Calculated properties

compound, space group, case, functional, remark, result, expt.
Bi2Sb4SeTe8, P3m1, "neutral Bi-on-Te antisite (site 3 of 8), 45-atom cell", r²SCAN+D3(BJ), -, "avg. 1NN radial relaxation around the defect (+ outward, − inward) -0.030 Å; maximum host-atom displacement Δr_max 0.059 Å", -
Co₃Si, "P6₃/mmc, no. 194", "Al_{Si} defect, 1 in 6", r²SCAN, -, lattice parameter a 4.918 Å; lattice parameter c 4.075 Å; mean distance between the dopant and its 12 nearest neighbours 2.494 Å; change in average atomic volume 5.379 %, -
TaNi₃, "R3̄m, no. 166", "(0001)-oriented surface, 19.2 Å film", r²SCAN, -, N(E) within ~0.2 eV of E_F 0.391 states/eV per atom, -
FeIr2, P21/m, -, HLE17, -, N(E) within ~0.4 eV of E_F 0.928 states/eV per atom; maximum atom-resolved spin moment 3.081 μ_B, -
CaNi₂In₂, "C2/m, no. 12", "(010)-oriented surface, 7.9 Å film", r²SCAN, -, average nearest-neighbor distance ⟨d_NN⟩ 2.541 Å; z_max − z_min of the slab's atomic positions 6.179 Å; min. internuclear distance 2.311 Å, -
MoRu₃Ni₂, "Amm2, no. 38", -, PBEsol, -, lattice parameter a 4.227 Å; b 2.666 Å; lattice parameter c 13.61 Å; ρ_calc 11.18 g/cm^3; average nearest-neighbor distance ⟨d_NN⟩ 2.579 Å; min. internuclear distance 2.554 Å, -
K2CuSb, Cmcm, "Sn substituting for Sb, 1 in 8", HISS, -, theoretical widest band gap in the vicinity of the Fermi level 0.822 eV; theoretical ε(lowest unoccupied) − ε(highest occupied) 0.000 eV; total spin moment per cell 1 μ_B; maximum atom-resolved spin moment 0.182 μ_B, -
Au₄Ga₃Sn₃, "P3m1, no. 156", "Cd_{Ga} defect (site 1 of 3), 8.33% Cd", PBEsol, -, N(E) within ~0.4 eV of E_F 0.357 states/eV per atom, -
4H-barium ruthenium trioxide, "P6₃/mmc, no. 194", -, rMS-RPBEl, -, N(E) within ~0.4 eV of E_F 0.585 states/eV per atom, -
ZrCu₂Sn, "P6₃/mmc, no. 194", "(101̄0)-oriented surface, 11.1 Å film", HSE06, -, N(E) within ~0.2 eV of E_F 0.278 states/eV per atom, -
Cd₃HgSe₄, "Pmn2₁, no. 31", -, HSE06, -, atomic volume 29.1 Å3/atom, -
Mg₂Cu₃P, "P6₃/mmc, no. 194", "Au_{Mg} defect, 1 in 12", HSE06, doubtful: it includes the strain energy of another functional's geometry, substitutional energy 0.02 eV, -
KH3Cu2S2O10, C2/m, "neutral O vacancy (site 3 of 4), 36-atom cell", HSE06, doubtful, theoretical widest band gap in the vicinity of the Fermi level 2.829 eV, -
BaO₂F, "R3m, no. 160", "Va_{O}⁰ defect (5-fold site), 32-atom cell, from the pure elements", SevenNet-0 (machine-learned potential), -, defect formation energy 0.79 eV, -
MoNiB₂, "P2₁/m, no. 11", "Hᵢ⁰ defect, 32-atom cell", BEEF-vdW, -, N(E) within ~0.4 eV of E_F 0.289 states/eV per atom, -
Cs2TlCl5, I4mm, "(100) surface, 7.7 Å film", LDA, -, CBM depth below vacuum 4.51 eV, -
BaSnNb₂O₈, "C2/m, no. 12", -, PBEsol, -, atomic volume 17.2 Å3/atom, -
Sc₃Ag₂Ga₄, "C2/m, no. 12", "(001)-oriented surface, 14.5 Å film", HSE06, -, theoretical electronic band gap 0.00 eV, -
LuBiO4, P2/c, "(001) surface, 5.4 Å film", PBEsol, -, ionisation energy 7.24 eV, -
La5Pb3C, P63/mcm, "N substituting for C, 1 in 4", HSE06, -, substitutional energy -2.58 eV, -
ZrNbMoIr, "F4̄3m, no. 216", "Zr_{Ir}⁰ defect, 32-atom cell", PBEsol, -, N(E) within ~0.4 eV of E_F 0.517 states/eV per atom, -
MgCd₄HgTe₆, "Cm, no. 8", "Mgᵢ⁰ defect, 36-atom cell, from the pure elements", PBEsol, -, defect formation energy -0.20 eV, -
CuHg₂AlSe₄, "Pmn2₁, no. 31", -, PET-OMat-S (machine-learned potential), -, atomic volume 26.2 Å3/atom, -
EuHg3, -, "(0001) film, about 8 Å thick, with La for the outermost Eu", HSE06, -, maximum atom-resolved spin moment 7.034 μ_B, -
wolframite-type magnesium molybdate, -, "Fe_{Mo} defect, 1 in 4", DD-r²SCANH, -, theoretical widest band gap in the vicinity of the Fermi level 1.736 eV; theoretical ε(lowest unoccupied) − ε(highest occupied) 1.256 eV; total spin moment per cell 2 μ_B; maximum atom-resolved spin moment 2.623 μ_B, "MgMoO4 (C2/m): optical gap = 4.97 eV (the energy at which the edge's Urbach tails converge, from 100 to 500 K, by optical absorption, on a single crystal)"
Sc₈Se₃S₄, "C2/m, no. 12", "N_{S} defect (site 3 of 3), 1 in 8", r²SCAN, -, N(E) within ~0.4 eV of E_F 0.489 states/eV per atom, -
Sc2HfZr3Zn6, I4mm, -, r²SCAN+SOC, doubtful: it includes the strain energy of another functional's geometry, energy relative to the composition-weighted average of ScZr₂Zn₃ and ScHf₂Zn₃ in their P4/mmm forms -0.076 meV/atom, -
MgBiS2Br, C2/m, -, PBEsol, -, arithmetic mean of the Voigt and Reuss shear moduli 25.74 GPa; E_Hill 64.52 GPa; VRH Poisson's ratio 0.253; v_L (polycrystal) 3.797 km s⁻¹; polycrystalline transverse sound velocity 2.183 km s⁻¹, -
V₂W₅, -, "(001) thin film, about 14 Å thick ({310} on the underlying cubic axes), with Mo for the outermost W", HSE06, -, E_vac − E_F 3.67 eV, -
BaMgSi, Pnma, -, r²SCAN, -, ΔH_f -0.42 eV atom⁻¹, -
BiAsTe₃, "P2₁/m, no. 11", -, r²SCAN, doubtful: it includes the strain energy of another functional's geometry, ΔH_f -0.07 eV atom⁻¹, -
Li₂HCl, "R3̄m, no. 166", -, PET-OMat-S+D3(BJ) (machine-learned potential), without LO-TO splitting, maximum zone-center phonon frequency (no LO-TO splitting) 800 1/cm, -